DFT results

orthorhombic AgCdS4TlZn (Ama2); r²SCAN; enthalpy of formation -0.53 eV per atom
rhombohedral MoO6Y3 (R-3); r²SCAN (remark: doubtful: a missing or small moment may come from starting with too little spin, or none); enthalpy of formation -3.26 eV per atom
tetragonal Ge2HfPt2 (I4/mmm); rVV10 (remark: doubtful: it relaxed to a cell whose proportions differ from the given one's by over 8%); enthalpy of formation -0.27 eV per atom
tetragonal Mg2PbTe5Zn2 (I-4m2); HSE06; enthalpy of formation -0.67 eV per atom
ZrSi4C5 (R3m); MACE-MPA-0 (machine-learned potential); enthalpy of formation -0.09 eV per atom
SrPtPb (P213); HSE06 (remark: doubtful: it includes the strain energy of another functional's geometry); enthalpy of formation -0.69 eV per atom
monoclinic Co3FeNi6Pd4 (Pm); r²SCAN; enthalpy of formation 0.06 eV per atom
ZrV2C2 (Immm); MACE-MPA-0 (machine-learned potential); enthalpy of formation -0.64 eV per atom
orthorhombic Au2CsRbSSe (Amm2); PET-MAD-S 1.6+D3(BJ) (machine-learned potential); enthalpy of formation -0.82 eV per atom
trigonal MoNbTe4 (P-3m1); r2SCAN-L (remark: doubtful: it includes the strain energy of another functional's geometry); enthalpy of formation -0.39 eV per atom
rhombohedral PY5 (R-3m); r²SCAN; enthalpy of formation -0.54 eV per atom
hexagonal AgSc6SeTe (P-62m); PBEsol; enthalpy of formation -0.70 eV per atom
orthorhombic O5Sc2Se (Aem2); MACE-MPA-0+D3(BJ) (machine-learned potential); enthalpy of formation -2.70 eV per atom
orthorhombic Mn3Sb (Cmcm); r²SCAN; enthalpy of formation -0.06 eV per atom
hexagonal F9FeRbZn3 (P-6c2); PBE+U; enthalpy of formation -2.63 eV per atom
monoclinic LiO6Ti3 (Cm); AM05 (remark: doubtful: it includes the strain energy of another functional's geometry); enthalpy of formation -3.05 eV per atom
rhombohedral Co2NiO6Ti (R3); r²SCAN; enthalpy of formation -1.82 eV per atom
orthorhombic GeSiV2 (Pmc21); PBEsol; enthalpy of formation -0.29 eV per atom
Pb4SbAsBr2 (I-4m2); LDA; enthalpy of formation -0.44 eV per atom
monoclinic Au2Ba3P4 (C2/m); HSE06; enthalpy of formation -0.86 eV per atom
orthorhombic Ag2Ca3Ir2N2Sr (Fmmm); HSE06; enthalpy of formation -0.52 eV per atom
trigonal CuGaOSe (P3m1); LDA (remark: doubtful: it includes the strain energy of another functional's geometry); enthalpy of formation -0.63 eV per atom
triclinic C10H18Br2N4S2Sn (P-1); rVV10; enthalpy of formation -0.22 eV per atom
cubic iron platinum (FePt) (Pm-3m); RPA@PBEsol (remark: not the ground state; doubtful: it includes the strain energy of another functional's geometry); enthalpy of formation -0.18 eV per atom [experimental value: FePt (P4/mmm): formation enthalpy = -46 kJ/mol (high-temperature direct synthesis calorimetry)]